First-principles data

TiV2C3 (I4/mmm) by DFT-r2SCAN -> mean atomic volume 9.3 Å3/atom
OF2 (Aea2) by DFT-r2SCAN -> mean atomic volume 15.8 Å3/atom
MoO3 (Amm2) by r2SCAN+rVV10 -> mean atomic volume 14.1 Å3/atom; vs measured: MoO3 (Pnma): volume = 12.69 Å³/atom (diffraction)
Sr2LaZnTe2 (P-3m1) by DFT-r2SCAN -> mean atomic volume 35.7 Å3/atom
Mn2Ge (P4/nmm) by DFT-r2SCAN -> mean atomic volume 14.7 Å3/atom
Li2Cu5S5 (C2) by DFT-PBEsol -> mean atomic volume 15.2 Å3/atom
IO2F (Pca21) by r2SCAN+D4 -> mean atomic volume 16.2 Å3/atom
Ba2BiZnO6 (Fm-3m) by DFT-r2SCAN -> mean atomic volume 14.3 Å3/atom